[BEEF-vdW] V6CoPd (space group Pm-3, No. 200): atomic volume = 13.3 Å3/atom
[r2SCAN+rVV10] RhIn2 (space group P4/mmm, No. 123): atomic volume = 20.9 Å3/atom
[PBEsol+D3(BJ)] KBaSb (space group F-43m): atomic volume = 42.6 Å3/atom
[PET-OMat-S (machine-learned potential)] Cs2SeCl4Br2 (space group I4/mmm, No. 139), -3% (001) biaxial strain: atomic volume = 34.2 Å3/atom
[DFT (r2SCAN)] SrRuTeO6 (space group P312), -1.6% uniaxial strain along [0001]: atomic volume = 14.0 Å3/atom
[DFT (LDA)] ZnPd2In (space group P4/mmm, No. 123): atomic volume = 15.1 Å3/atom
[DFT (r2SCAN)] chalcopyrite MgSiAs2 (space group I-42d, No. 122): atomic volume = 23.4 Å3/atom
[rVV10] CdI2-type VI2, +3% [1-100] uniaxial strain: atomic volume = 32.7 Å3/atom
[SCAN+rVV10] Sr2SbI (space group R-3m, No. 166): atomic volume = 39.5 Å3/atom
[SCAN+rVV10] B4PAs2Sb (space group Pmm2, No. 25): atomic volume = 14.1 Å3/atom
[DFT-PBEsol] BeCdSeTe (space group Pmm2, No. 25): atomic volume = 24.8 Å3/atom
[DFT (r2SCAN)] Sc3TiBi2P2 (space group P3m1, No. 156): atomic volume = 21.5 Å3/atom
[DFT-PBEsol] BaInGa3 (space group I-4m2, No. 119): atomic volume = 23.5 Å3/atom
[DFT (r2SCAN)] NiSc2O (space group R3m, No. 160): atomic volume = 13.9 Å3/atom
[hybrid DFT (HSE06)] YScIn2N4 (space group P4mm, No. 99): atomic volume = 12.8 Å3/atom
[DFT (r2SCAN)] AgInGa4Te2S2Se4 (space group P2, No. 3): atomic volume = 26.5 Å3/atom
[MACE-MPA-0 (machine-learned potential)] HfTi3Si2C6 (space group P3m1, No. 156): atomic volume = 12.7 Å3/atom
[SCAN+rVV10] Sb2SnSe5 (space group P1), -1.6% biaxial strain in the (001) plane: atomic volume = 32.6 Å3/atom
[r2SCAN+rVV10] TiCu4 (space group I4/m): atomic volume = 12.2 Å3/atom
[HSE06+D3(BJ)] Sn2ZrSe6 (space group R-3, No. 148): atomic volume = 24.8 Å3/atom
[DFT-PBEsol] RbMoTeO6 (space group P312, No. 149), -1% [0001] uniaxial strain: atomic volume = 16.8 Å3/atom
[PET-OMat-S (machine-learned potential)] ScAgCr2O8 (space group I-4m2): atomic volume = 12.8 Å3/atom
[r2SCAN+SOC] MoSiC2 (space group P3m1, No. 156): atomic volume = 11.5 Å3/atom
[hybrid DFT (HSE06)] WO3 (space group Im-3) (remark: doubtful): atomic volume = 13.5 Å3/atom [expt.: WO3 (P21/c): volume 13.24 Å³/atom (diffraction)]